Computed values

Calculations on HfZr4O10 in R-3m with hybrid DFT (HSE06) yield a calculated smallest direct gap of 5.365 eV.
Calculations on InGaN2 in P3m1 with SCAN yield a calculated smallest direct gap of 0.486 eV. In experiments on In0.5Ga0.5N (alloy, wurtzite, P63mc), the band gap is 1.75 eV (film, 295 K, optical absorption).
With GW (G0W0@PBE), we obtain for Sc2O2S in I4/mmm (using the Sc2O2Se cell parameters) a calculated smallest direct gap of 3.712 eV.
With hybrid DFT (HSE06), we obtain for β-Si3N4 in P63/m (+1.6% biaxial strain in the (0001) plane, other dimensions held) a calculated smallest direct gap of 6.029 eV. As measured, unstrained Si3N4 (cubic spinel, Fd-3m) has a band gap of 4.8 eV (powder, soft X-ray absorption and emission spectroscopy).
Calculations on InN (at 4.5 GPa) with hybrid DFT (HSE06) yield a calculated smallest direct gap of 0.859 eV. Experiment gives InN (wurtzite, P63mc) at ambient pressure a band gap of 0.7 eV (298 K, approximate).
With DFT (r2SCAN), we obtain for Hf3TiO8 in I-42m a calculated smallest direct gap of 3.975 eV.
Calculations on NaLaHf2O6 in Amm2 with PBE0@PBE yield a calculated smallest direct gap of 6.687 eV.
Calculations on Sn7ZnO8 in Pmm2 (under biaxial strain of -1.5% in the (001) plane, other dimensions fixed) with DFT (r2SCAN) yield a calculated smallest direct gap of 1.468 eV.